Compound; Space group; Case; Functional; Remark; E_form [eV atom⁻¹]; expt.
InPd4BiSb2; No. 8; Cm atomic arrangement; DFT (PBEsol); -; -0.43; -
CdSc2SnO6; No. 146; -; SevenNet-l3i5 (machine-learned potential); -; -2.45; -
Ca6TaSO7; No. 216; -; hybrid DFT (HSE06); doubtful: it includes the strain energy of another functional's geometry; -2.72; -
AuBiCo6In4; P3m1; -; MACE-MPA-0 (machine-learned potential); -; 0.23; -
InAlWO6; No. 163; -; DFT-LDA; doubtful: it includes the strain energy of another functional's geometry; -2.59; -
CrPt4PdP; P4/mmm; -; DFT (PBEsol); -; -0.34; -
NiCo6Pt; No. 187; -; DFT (PBEsol); -; -0.04; -
NbVRu3Ge2; No. 160; -; AM05; doubtful: it includes the strain energy of another functional's geometry; -0.37; -
NiAgSn8; C222; -; DFT (PBEsol); -; -0.10; -
SnGeO4; No. 119; -; RPA@r2SCAN; -; -1.76; -
Pd2CoSn; No. 216; -; SCAN; doubtful: it includes the strain energy of another functional's geometry; -0.28; -
iron platinum; No. 38; -; DFT (PBEsol); -; -0.11; FePt (P4/mmm): formation enthalpy -45.9 kJ/mol (give or take 0.02)
Mn5Fe4Pd; No. 123; -; optPBE-vdW; -; 0.07; -
Cd2BiSbO6; No. 148; -; DFT-LDA; -; -1.51; -
MoCoSi; F-43m; -; DFT (PBEsol); -; -0.25; -
MnGeO2; Cmc21; -; rev-vdW-DF2; -; -1.28; -
TiNb3Co7Al; No. 160; -; PET-OMat-S (machine-learned potential); -; -0.27; -
LaSi4C4; No. 187; -; hybrid DFT (HSE06); doubtful: it includes the strain energy of another functional's geometry; 0.24; -
Sc2FeTl4Sn2; I4/mmm; -; DFT (PBEsol); -; -0.04; -
In6PSb5; Pmmm; -; DFT (r2SCAN); -; 0.17; -
LaIrIn2; Cmcm; -; TM; doubtful: it includes the strain energy of another functional's geometry; -0.49; -
Mo2Zr2S5Te3; No. 156; -; r2SCAN+rVV10; -; -1.01; -
BaCaZnSe3; No. 8; -; DFT (PBEsol); -; -1.51; -
FeCo3Ni3; R3m; -; BEEF-vdW; doubtful: it includes the strain energy of another functional's geometry; 0.02; -